Computed values

GeTiV₆ (Pm3̄, no. 200), (111) facet by DFT (r2SCAN) -> E_surf 2.52 J/m2
Gd₃InO₆ (Ia3̄, no. 206) by hybrid DFT (HSE06) -> calculated direct band gap 3.71 eV, calculated E_gap with SO coupling 3.61 eV
Bi₄O₇ (P1̄, no. 2) by hybrid DFT (HSE06) -> calculated band-gap energy 2.17 eV; vs measured: band gap 1.89 eV (optical gap quoted from earlier work)
FNdTe (P4/nmm, no. 129) by r2SCAN+rVV10 -> volume per atom 22.1 Å^3/atom